Calculated properties

| formula | space group | case | method | remark | result | lab value |
|---|---|---|---|---|---|---|
| Mn | Im-3m | - | GGA-PBEsol | not the ground state | near-Fermi-level density of states (DOS, window half-width ≈ 0.2 eV) 2.069 states/eV per atom; average electron speed at the Fermi level 2.666 10⁵ m/s; spin polarization near EF 46.53 %; maximum spin magnetic moment on a single atom 0.754 μ_B | Mn (I-43m): ordered moment 0.2 μB (for Mn) |
| Al2NP | P3m1 | +1% biaxial strain in the (0001) plane | PW91 | - | calculated bandgap 0.00 eV | - |
| Hf2ZrTiSi4 | Pm | +2.25% shear strain between [010] and [001] | r²SCAN | - | near-Fermi-level density of states (DOS, window half-width ≈ 0.2 eV) 0.236 states/eV per atom | - |
| BaMnO3 | P6_3mc | spins alternating (0001) planes | GGA-PBEsol | - | density ρ 6.098 g/cm³; mean nearest-neighbor separation 2.078 Å | BaMnO3 (α, BaNiO3 type, P63mc): density 6.06 g/cm³ (pycnometry) |
| GaPO4 | Pnma | - | r²SCAN | - | atomic volume 10.5 Å³/atom | GaPO4 (P3121): volume 12.74 Å³/atom (293 K, diffraction) |
| Pt2GeSi | Pmc21 | +2.25% shear strain between [100] and [001] | GGA-PBE | - | mean nearest-neighbor separation 2.446 Å; shortest Si–neighbor distance in the first coordination shell 2.405 Å; maximum first-shell bond length around silicon 3.011 Å | - |
| C | - | nanosheet, +0.8% biaxial strain in its plane | AM05 | without LO-TO splitting | maximum zone-center phonon frequency (no LO-TO splitting) 1561 cm^-1 | - |
| SnGe3S2Se2 | Pm | +1.2% uniaxial strain along [010] | rev-vdW-DF2 | - | maximum first-shell bond length around germanium 2.638 Å; strain averaged over the two transverse directions -0.483 % | - |
| HfTiO4 | I-4m2 | +2.4% biaxial strain in the (001) plane | GW (G₀W₀@PBE) | - | calculated minimum direct band gap 4.130 eV | - |
| AgAl3 | P4/mmm | - | EAM (force field) | - | atomic volume 16.6 Å³/atom | - |
| Al4TeSe2S | P3m1 | - | LDA | - | electron band mass 0.52 m0 | - |
| LiMn2PbF9 | C2/c | - | PBE+U | - | maximum spin magnetic moment on a single atom 3.870 μ_B | - |
| PbSnCSe | R3m | - | LDA | - | hole conductivity effective mass (directional harmonic mean) 0.569 m0 | - |
| MnFeNi6 | P4/mmm | - | GGA-PBEsol | - | lattice parameter a 3.500 Å; lattice parameter c 7.007 Å; density ρ 8.955 g/cm³; mean nearest-neighbor separation 2.461 Å; shortest Mn–neighbor distance in the first coordination shell 2.475 Å; maximum first-shell bond length around manganese 2.496 Å | - |
| hexagonal WSi2 | P6_222 | -3.6% biaxial strain in the (0001) plane, other dimensions held | HSE06 | - | calculated bandgap 0.62 eV | WSi2 (hexagonal, P6222): band gap 0.4 eV (film, thermal gap from intrinsic region above 800 K, metastable phase, sheet resistivity vs temperature) |
| Ga2AlN3 | Imm2 | +2% uniaxial strain along [010] | r2SCAN+rVV10+SOC | - | electron band mass 0.22 m0 | - |